Formula; Space group; System; Theory; Remark; Computed band gap [eV]; experiment
rock salt barium monoselenide; Fm-3m, cubic; ε_biax = -0.5% in the (001) plane; HSE06@PBE; -; 2.69; unstrained BaSe (NaCl type, Fm-3m): band gap 3.42 eV (single crystal, 2 K, indirect, X conduction band to Gamma valence band)
c-boron monoarsenide; -; -; PBE0; -; 2.57; band gap 1.82 eV (zincblende)
HfZrNb2N4; Cmmm; -; DFT-HSE06; -; 0.00; -
cubic gallium monophosphide; -; ε_biax = -2% in the (111) plane; DFT-HSE06; -; 2.08; unstrained GaP (zincblende, F-43m): band gap 2.25 eV (300 K)
Ti₂Cd; I4/mmm, tetragonal; -; PW91; -; 0.00; -
hexagonal La2O2S; P-3m1; at 16 GPa; DFT (LDA); -; 3.05; -
HfNiGe; F-43m, cubic; -; GW (G0W0@PBE); -; 1.22; -
WMoCAl; P3m1, trigonal; -; DFT-PBEsol; -; 0.00; -
Pd₂Ag₃; P-3m1, trigonal; -; DFT-PBE; -; 0.00; -
CaAuSb; P6₃/mmc, hexagonal; -; HSEsol; -; 0.00; -
InBPSb; P3m1, trigonal; -; GW (G0W0@PBEsol); -; 0.74; -
CdZn₂Se₃; I-4m2, tetragonal; -; DFT-r2SCAN; -; 1.51; -
Ta₃NbC₂; P3m1, trigonal; at the lattice parameters of Ta₃VC₂; DFT-r2SCAN; -; 0.00; -
silver indium ditelluride (AgInTe₂); I-42d, tetragonal; -; DFT-PBE; doubtful: the gap is so narrow that the bands may be crossed or inverted; 0.05; band gap 0.96 eV (chalcopyrite)
zinc blende aluminium arsenide; -; at p = 4 GPa; GW (G0W0@PBE); -; 1.96; AlAs (F-43m) at ambient pressure: band gap 2.17 eV (300 K)
CdZnSe₂; P-4m2, tetragonal; uniaxially strained by -1% along [001]; HSE06@PBE; -; 1.75; unstrained CdZnSe2 (alloy, F-43m): band gap 2.1 eV (experimental value quoted from Adachi's 2009 compilation)